DSH gives SnSi4O9 in C2 a calculated band gap of 5.80 eV. HSE06 gives CdMg3Te4 in R3m a calculated band gap of 2.47 eV. Experimentally, CdMg3Te4 (alloy, F-43m) has a band gap of 2.8 eV (film).